Computed values

NaMn4O8 in P1 was studied in r2SCAN+U, where its formation energy equals -1.93 eV per atom.
Within r²SCAN, K2AgMgF6 in P4/mmm is found to have a volume of 14.6 Å³ per atom.
Rb2AlTi2BO8 in P3 (start: r²SCAN) was studied in GW (G0W0@r2SCAN), where its computed band gap equals 6.78 eV.
MgAgSb (magnesium silver antimonide) in #63 (compare: mixture) was studied in LDA, where its volume in LDA equals 21.36 Å³ per atom and its formation energy in LDA equals -0.188 eV per atom. Experimentally, MgAgSb (I-4c2) has a volume of 22.27 Å³/atom (diffraction).
Within GGA-PBE, SrPdSi3 in #107 is found to have a density of 4.90 g/cm³, an energy above competing phases of -46 meV/atom, a cohesive energy of 4.33 eV/atom and a states at Fermi level of 0.34 per eV per atom.
MgNiSn in #136 was studied in r²SCAN, where its formation energy equals -0.21 eV per atom.
Cr2SiO4 (chromium(II) orthosilicate) in #121 was studied in r2SCAN+U, where its formation energy equals -2.31 eV per atom.
V4SiSb2 in I4/mcm was studied in GGA-PBE, where its volume equals 16.3 Å³ per atom.
CsLaS2 in #166 was studied in DD-r2SCANH with spin-orbit coupling, where its excess of the least direct gap over the band gap by DD-r2SCANH equals 0.19 eV.
Within an independent-particle absorption spectrum (r2SCAN+rVV10, shifted to HSE06's gap), CdAs2 (cadmium diarsenide) in #33 (gap: HSE06, wavelength: 589, thickness: 500) is found to have a computed height of the onset of absorption above the band gap of 0.09 eV, a refractive index at 589 nm of 4.09 and a birefringence at 589 nm of 0.275. In the lab, CdAs2 (I4122) shows a size of the birefringence of 0.3 (at 10000 nm, optically positive, infrared dispersion of the refractive indices).
Cr3O8 in P-1 (metal: Li, role: cathode, start: crystal) was studied in r2SCAN+U, where its capacity for Li down to 1.5 V equals 661 mAh/g and its change of volume with Li down to 1.5 V equals 1 %.
K4Co3FeO8 in #81 was studied in r2SCAN+U, where its formation energy equals -1.51 eV per atom.
Li6Mn2O5 in #71 was studied in r²SCAN, where its magnetic moment equals 0.00 μB per atom.
Within r²SCAN, MnVO3 in #148 is found to have a volume of 10.4 Å³ per atom.
Co2O3 (cobaltic oxide) in #12 was studied in PBE+U, where its magnetic moment equals 0.49 μB per atom.
Within r²SCAN, CuZn2(AsO4)2 in P-1 is found to have a density of 5.03 g/cm³, an energy above competing phases of -17 meV/atom and a cohesive energy of 4.11 eV/atom. Measurements on it find a density of 5.23 g/cm³ (stranskiite, single crystal, measured specific gravity).
Within r²SCAN, FeTc2O4 in #44 is found to have a magnetic moment of 0.00 μB per atom.
Within GGA-PBE, alpha-NaFeO2 in R-3m is found to have a volume of 10.9 Å³ per atom. As measured, NaFeO2 (Pna21) has a volume of 13.60 Å³/atom (diffraction).
Mn3Al2Si4 in #21 (spin polarization neglected) was studied in r²SCAN, where its computed band gap equals 0.00 eV.
Within GGA-PBE, sulvanite Cu3VS4 in P-43m is found to have a formation energy of -0.62 eV per atom.
Within GGA-PBE, V5B2P in I4/mcm is found to have a magnetic moment of 0.00 μB per atom.
CaLu2UN4 in #139 was studied in r²SCAN, where its density equals 10.24 g/cm³, its cohesive energy equals 6.19 eV/atom and its states at Fermi level equals 0.37 per eV per atom.
Within r²SCAN, BaGaSnH in #156 is found to have a magnetic moment of 0.00 μB per atom.
Within r²SCAN, scheelite-type KTcO4 in I41/a (no spin) is found to have a computed band gap of 3.72 eV.